Computed values

[HSE12s] Co4Ni [Immm]: theoretical VBM–CBM gap = 0.00 eV
[DFT (r2SCAN)] Ti12Al6CN5 [P-31m]: theoretical VBM–CBM gap = 0.00 eV
[hybrid DFT (HSE06)] Fe4TeSe3S4 [Cm]: theoretical VBM–CBM gap = 0.83 eV
[hybrid DFT (HSE06)] BaSr2RuSb2O6 [P3m1]: theoretical VBM–CBM gap = 0.00 eV
[HISS] NaAg2Cl3 [I4/mmm], (001) surface, 16.4 Å film: theoretical VBM–CBM gap = 3.57 eV
[HISS] Cd2HgS2Se [Cmc21], (100) surface, 18.9 Å film: theoretical VBM–CBM gap = 2.11 eV
[HSE06+D3] Sc2Se3 [P-3m1], 2D sheet, thickness of 2 layers: theoretical VBM–CBM gap = 2.26 eV; vs measured: bulk Sc2Se3 (Fddd): band gap = 2.13 eV
[PBE0] Al2S3 [I41md]: theoretical VBM–CBM gap = 4.96 eV; vs measured: Al2S3 (α, P61): band gap = 4.1 eV (300 K)
[HISS+SOC] TiNb2Mo3 [Amm2]: theoretical VBM–CBM gap = 0.00 eV
[M06-HF] MgHgCd6S4Se4 [Pm]: theoretical VBM–CBM gap = 6.38 eV
[vdW-DF-cx] Ba4As2O [I4mm], (100) facet, film 5.1 angstroms in thickness (remark: doubtful): theoretical VBM–CBM gap = 1.56 eV
[hybrid DFT (HSE06)] HfMn2P2 [I4/mmm], (100) facet, film 5.7 angstroms in thickness: theoretical VBM–CBM gap = 0.00 eV
[DFT (r2SCAN)] Ba5Nb4O15 [P-3m1]: theoretical VBM–CBM gap = 3.19 eV; vs measured: band gap = 3.91 eV (powder, diffuse reflectance onset)
[r2SCAN+SOC] HfTa4Nb5 [P4/mmm], (110) facet, film 9.3 angstroms in thickness: theoretical VBM–CBM gap = 0.00 eV
[hybrid DFT (HSE06)] Cu2AsSe2S [Cmc21], (010) facet, film 3.7 angstroms in thickness: theoretical VBM–CBM gap = 0.00 eV
[evGW0@r2SCAN] Cs2AsP2 [C2/m]: theoretical VBM–CBM gap = 1.97 eV
[DFT (r2SCAN)] YNbSn [P4/nmm], (100) facet, film 8.3 angstroms in thickness: theoretical VBM–CBM gap = 0.00 eV
[hybrid DFT (HSE06)] CaH2F4 [Fddd]: theoretical VBM–CBM gap = 10.00 eV
[hybrid DFT (HSE06)] Fe5Pd [P2/m]: theoretical VBM–CBM gap = 0.00 eV
[hybrid DFT (HSE06)] Y3AuAl3Ge2 [P-62m], (10-10) facet, film 6.0 angstroms in thickness: theoretical VBM–CBM gap = 0.00 eV
[DFT (PBEsol)] HfAuAl [P63/mmc], (11-20) facet, film 4.4 angstroms in thickness: theoretical VBM–CBM gap = 0.00 eV
[DFT-LDA] Li2MgCd3Sc2Te8 [C2]: theoretical VBM–CBM gap = 1.63 eV
[DFT (r2SCAN)] Mg6MnGa2, (10-10)-cut slab, slab thickness of about 14 Å, indexed in the ordered cell, Ga atoms nearest the surface replaced with Sn: theoretical VBM–CBM gap = 0.00 eV
[HISS] RbKCd2As2 [P-3m1]: theoretical VBM–CBM gap = 0.70 eV